DFT results

Experiment gives YCuS2 (Pnma) a volume of 21.06 Å³/atom (diffraction). According to PBEsol, YCuS2 (space group P2/m, monoclinic) has a volume per atom of 19.6 A^3/atom.
According to MACE-MPA-0 (machine-learned potential), SrCd2O3 (space group Immm, orthorhombic) has a volume per atom of 15.5 A^3/atom.
At the PET-MAD-S 1.6 (machine-learned potential) level, VCrB2 (space group Amm2) (at 2.5 GPa) shows a volume per atom of 8.5 A^3/atom.
At the r²SCAN level, AuLi (space group Pmma, orthorhombic) shows a volume per atom of 15.1 A^3/atom.
According to PBEsol, CsRbK4Te2H2 (space group I4/mmm, tetragonal) (-1.5% [110] uniaxial strain) has a volume per atom of 32.0 A^3/atom.
According to AM05, AlGa2P2Sb (space group Cm, monoclinic) (biaxially strained by -1% in the (100) plane) has a volume per atom of 22.5 A^3/atom.
At the r2SCAN+rVV10 level, Ca3Mn2O5 (space group Immm, orthorhombic) shows a volume per atom of 12.2 A^3/atom.
According to r²SCAN, WAuSe4 (space group P2/m, monoclinic) has a volume per atom of 24.1 A^3/atom.
According to PBEsol, BaMg2As2O8 (space group R-3, rhombohedral) (external pressure of 1.5 GPa) has a volume per atom of 12.6 A^3/atom.
At the PBEsol level, Ag2CuZn (space group P4mm, tetragonal) shows a volume per atom of 14.5 A^3/atom.
According to mBEEF, TiAu2Cu (space group P4/mmm) has a volume per atom of 15.4 A^3/atom.
At the r²SCAN level, Sr2AlSbO6 (space group I4/m, tetragonal) shows a volume per atom of 11.7 A^3/atom.
As measured, MgMoN2 (P63/mmc) has a volume of 9.68 Å³/atom (298 K, diffraction). According to r²SCAN, layered hexagonal MgMoN2 has a volume per atom of 9.6 A^3/atom.
According to HSE06, WHfTaC3 (space group Imm2, orthorhombic) has a volume per atom of 11.1 A^3/atom.
According to PBEsol, Zn2Ga3ScO8 (space group R-3m, rhombohedral) has a volume per atom of 10.7 A^3/atom.
According to r2SCAN+rVV10, NbWSe2Te2 (space group P3m1) has a volume per atom of 24.0 A^3/atom.
In the lab, unstrained AlN (P63mc) shows a volume of 10.43 Å³/atom (diffraction). According to PBEsol, aluminum nitride (space group Fm-3m, cubic) (+1.6% [111] uniaxial strain) has a volume per atom of 8.4 A^3/atom.
According to LDA, HfRuBr6 (space group P-31m, trigonal) has a volume per atom of 26.4 A^3/atom.
In the lab, C2HgN2S2 (C2/m) at ambient pressure shows a volume of 20.12 Å³/atom (diffraction). At the PET-OMAD-S+D3(BJ) (machine-learned potential) level, C2HgN2S2 (space group C2/m, monoclinic) (external pressure of 0.5 GPa) shows a volume per atom of 17.6 A^3/atom.
According to r²SCAN, vacancy-ordered double perovskite cesium hafnium bromide (I4/m before relaxation) has a volume per atom of 36.7 A^3/atom.
According to TM, InGaAl2P4 (space group P-42m, tetragonal) (+1.6% [001] uniaxial strain) has a volume per atom of 21.4 A^3/atom.
At the PBEsol level, Cu3Pt (space group I4/mmm) shows a volume per atom of 12.4 A^3/atom.
At the r²SCAN level, Li6BiSb (space group Pmmn, orthorhombic) ((2,2) superlattice) shows a volume per atom of 18.0 A^3/atom.
At the MACE-MPA-0 (machine-learned potential) level, Na2WOCl5 (space group I4mm) shows a volume per atom of 29.6 A^3/atom.
According to HSE06, Ga4Al3NSb6 (space group R3m, rhombohedral) has a volume per atom of 26.4 A^3/atom.
According to HSE06, Zr2TaNb5S12 (space group P1, triclinic) has a volume per atom of 21.2 A^3/atom.
At the r²SCAN level, Nb2IrZn (space group P4/mmm, tetragonal) shows a volume per atom of 16.0 A^3/atom.
According to LAK, B2 PtAl has a volume per atom of 14.6 A^3/atom.
At the PET-OMat-S+D3(BJ) (machine-learned potential) level, Ca3Se2Te (space group P-3m1) shows a volume per atom of 27.2 A^3/atom.
At the LDA level, BaHfIrAl (space group F-43m, cubic) shows a volume per atom of 19.6 A^3/atom.
According to HSE06, KRbMg3GeP4 (space group P2, monoclinic) (+1.2% [001] uniaxial strain) has a volume per atom of 25.6 A^3/atom.
At the r2SCAN+D3(BJ) level, SeAs2O6F2 (space group P-3, trigonal) shows a volume per atom of 14.0 A^3/atom.